Compound; Space group; Theory; E_form [eV per atom]; lab value
Ca2Ge3O8; C2/m; r2SCAN+U; -2.46; -
Y4CN; C2/m; r2SCAN meta-GGA; -0.83; -
Mo2As3P; Cm, no. 8; DFT (PBEsol); -0.39; -
K3TiSe3; C2/m, no. 12; r2SCAN+rVV10; -1.41; -
TlAc3O6; Cmc2_1, no. 36; HSE06 hybrid DFT; -2.75; -
NiRhB; Pnma, no. 62; r2SCAN meta-GGA; -0.28; -
Ru6Ga5Ge; Cmmm, no. 65; r2SCAN meta-GGA; -0.32; -
Zn2Te3O8; C2/c; r2SCAN meta-GGA; -1.28; formation enthalpy = -1722 kJ/mol (powder, 298.15 K, acid-solution calorimetry in 5 N HCl)
tetragonal Fe2B; I4/mcm, no. 140; revTPSS; -0.36; formation enthalpy = -71.2 kJ/mol (tetragonal)
Ni14GaSn; P4/mmm; r2SCAN meta-GGA; -0.06; -
Y2AuAl; Fm-3m, no. 225; r2SCAN meta-GGA; -0.63; -
Ba4In2O6(O2); P4/mmm, no. 123; r2SCAN+rVV10; -2.38; -
cubic double perovskite Sr2AlSbO6; -; HSE06 hybrid DFT; -2.59; -
RaMg2Sb2; P-3m1, no. 164; optB86b-vdW; -0.76; -
ZnInPS; R3m, no. 160; r2SCAN meta-GGA; -0.61; -
SrCa3Si2; P21/m; r2SCAN meta-GGA; -0.54; -
W3Mo; Fm-3m, no. 225; r2SCAN meta-GGA; 0.00; -
BaCdAsF; P4/nmm, no. 129; HSE06 hybrid DFT; -2.00; -
AgSn2Sb3; Cc, no. 9; r2SCAN meta-GGA; 0.03; -
Ca3Nb4O12F2; R-3m; r2SCAN meta-GGA; -3.25; -
BaSr2MgSi2O8; P-3m1; r2SCAN+rVV10; -3.33; -
ThTi2O6; C2/c, no. 15; HSE06 hybrid DFT; -3.48; ThTi2O6 (C2/m): formation enthalpy = -3097 kJ/mol (298 K, oxide melt drop solution calorimetry)
Zr2PS; R3m, no. 160; r2SCAN meta-GGA; -1.61; -
ScTi2N; R-3m, no. 166; r2SCAN meta-GGA; -0.95; -
KCuS; Pnma, no. 62; HSE06 hybrid DFT; -0.89; -
CsAgTe2; C2/m, no. 12; r2SCAN+rVV10; -0.61; -
Cu2O3; R-3c, no. 167; r2SCAN+U; -0.48; -
BiNiTe; Pmn21; DFT (PBEsol); -0.20; -
LuCuAsO; P4/nmm; r2SCAN+rVV10; -1.87; -
ScInS3; Cmc2_1, no. 36; vdW-DF-cx; -1.26; -
stannite-type Cu2ZnSnS4; -; r2SCAN meta-GGA; -0.57; Cu2ZnSnS4 (I-4): formation enthalpy = -468 kJ/mol (at 298 K, by reaction calorimetry from simple sulphides)
YTi2Fe9; R-3m, no. 166; r2SCAN meta-GGA; -0.11; -